Computed values

When 2H graphite (carbon) (+2% biaxial strain in the (0001) plane, other dimensions held) is calculated with MS2, the theoretical band gap Eg is 0.0 eV. In the lab, unstrained C (graphite, P63/mmc) shows a band gap of 0.0 eV (0 K).
When carbon dioxide (CO₂) (C2) (-3% biaxial strain in the (001) plane) is calculated with GGA-PBEsol, the theoretical band gap Eg is 7.8 eV.
We ran HSE06@PBE on B1 strontium sulphide and found that its theoretical band gap Eg is 3.5 eV. In the lab, it shows a band gap of 4.1 eV.
When yttrium scandate (YScO₃) (P6₃/mmc) is calculated with GGA-PBEsol, the theoretical band gap Eg is 3.2 eV. When YScO3 (phase not stated) is measured, the band gap is 5.8 eV (film, co-sputtered on Ge).
When Ca₂PBr (P6̄m2) is calculated with GGA-PBEsol, the theoretical band gap Eg is 1.3 eV.
When zinc blende cadmium(II) sulfide (F4̄3m) is calculated with GW (G0W0@PBE), the theoretical band gap Eg is 2.0 eV. In experiments on CdS (F-43m), the band gap is 2.42 eV (sphalerite, 298 K).
We ran GGA-PBE on ordered Mg₀.₂Zn₀.₈O (P3m1) and found that its theoretical band gap Eg is 1.0 eV. When Mg0.2Zn0.8O (alloy, wurtzite, P63mc) is measured, the optical gap is 3.75 eV (film, 300 K, nominal composition, Mg fraction 0.1725 by EDX, Tauc plot of absorption).
We ran revPBE on Mg₂Zn₂Se₃Te (Cm) (on the lattice of Mg2Cd2Se3Te) and found that its theoretical band gap Eg is 1.1 eV.
We ran HSEsol on cubic gallium(III) phosphide and found that its theoretical band gap Eg is 2.2 eV. As measured, it has a band gap of 2.26 eV (300 K).
We ran WC on CuPbH₃ (Pm3̄m) and found that its theoretical band gap Eg is 0.0 eV.
We ran PBE0 on cubic zirconium oxide (at 3 GPa) and found that its theoretical band gap Eg is 5.8 eV. As measured, ZrO2 (cubic fluorite, Fm-3m) at ambient pressure has a band gap of 5.8 eV (indirect).
We ran r²SCAN on Ni₃Ag₂CuSn₂ (Pmm2) (+3% biaxial strain in the (001) plane) and found that its theoretical band gap Eg is 0.0 eV.
We ran GGA-PBEsol on TiSiO4 (Cmmm) (+1.5% uniaxial strain along [001]) and found that its theoretical band gap Eg is 1.0 eV.
We ran GGA-PBEsol on cubic tungstic oxide (-1.5% uniaxial strain along [110]) and found that its theoretical band gap Eg is 0.5 eV. In experiments on unstrained WO3 (P21/c), the band gap is 2.7 eV (indirect).
When an atomically thin sheet of ordered W₀.₅Mo₀.₅S₂ is calculated with HSEsol, the theoretical band gap Eg is 2.4 eV.
When Ga2Al2AsSb3 (R3m) (-2.25% uniaxial strain along [0001]) is calculated with mBJ, the theoretical band gap Eg is 1.0 eV.
We ran GGA-PBEsol on sillimanite (Al₂SiO₅) (-1% uniaxial strain along [001]) and found that its theoretical band gap Eg is 5.0 eV. In experiments on unstrained Al2SiO5 (Pnma), the band gap is 9.1 eV (single crystal, XPS valence edge plus core-level electron energy loss onset).
We ran GW (G0W0@PBE) on ordered MoSe₀.₅Te₁.₅ (P3m1) and found that its theoretical band gap Eg is 0.8 eV.
We ran r²SCAN on SiGe (Imm2) and found that its theoretical band gap Eg is 0.7 eV. Experimentally, Si0.5Ge0.5 (alloy, amorphous) has an optical gap of 1.43 eV (film, hydrogenated a-Si,Ge:H, about 50 at.% Ge, magnetron sputtered, Tauc plot).
We ran LDA on MoSTe (R3m) (+3.6% biaxial strain in the (0001) plane, other dimensions held) and found that its theoretical band gap Eg is 0.2 eV.
When NiCo₂SiGe (P3m1) (+6.75% shear strain between [11-20] and [0001]) is calculated with LDA, the theoretical band gap Eg is 0.0 eV.
When B4 zinc(II) oxide (+0.75% uniaxial strain along [11-20]) is calculated with HSE06@PBE, the theoretical band gap Eg is 2.6 eV. Measurements on unstrained ZnO (P63mc) find a band gap of 3.2 eV (bulk).
When TiNb3CN3 (P4/mmm) is calculated with GGA-PBEsol, the theoretical band gap Eg is 0.0 eV.
We ran GGA-PBEsol on Co₃NiSi₄ (R3) (+2% biaxial strain in the (11-20) plane) and found that its theoretical band gap Eg is 0.0 eV.
We ran PBE0@PBE on wurtzite ZnS (P63mc) and found that its theoretical band gap Eg is 4.1 eV. As measured, it has a band gap of 3.91 eV (2H, 2 K, gap at Gamma).
We ran HSE06@PBE on ordered Cd₀.₂₅Zn₀.₇₅Te (Cm) (-2.25% biaxial strain in the (001) plane, other dimensions held) and found that its theoretical band gap Eg is 2.0 eV.
When CoCuC₂ (Amm2) is calculated with GGA-PBEsol, the theoretical band gap Eg is 0.0 eV.
When Ge5Si3 (R3m) (-1.5% biaxial strain in the (0001) plane) is calculated with vdW-DF-cx, the theoretical band gap Eg is 0.2 eV.
We ran HSE on SrCaTa₂O₆ (P4/mmm) (at 8 GPa) and found that its theoretical band gap Eg is 0.0 eV.
We ran BLYP on wurtzite HgTe (P63mc) (on the lattice of CdTe) and found that its theoretical band gap Eg is 0.0 eV. Measurements on unstrained HgTe (phase not stated) find a band gap of 0.0 eV (zero-gap material).
We ran HSE on CdSiN₂ (P6̄m2) and found that its theoretical band gap Eg is 0.0 eV.
When an atomically thin sheet of VSnSe₄ (-0.75% biaxial strain in its plane) is calculated with optB86b-vdW, the theoretical band gap Eg is 0.0 eV.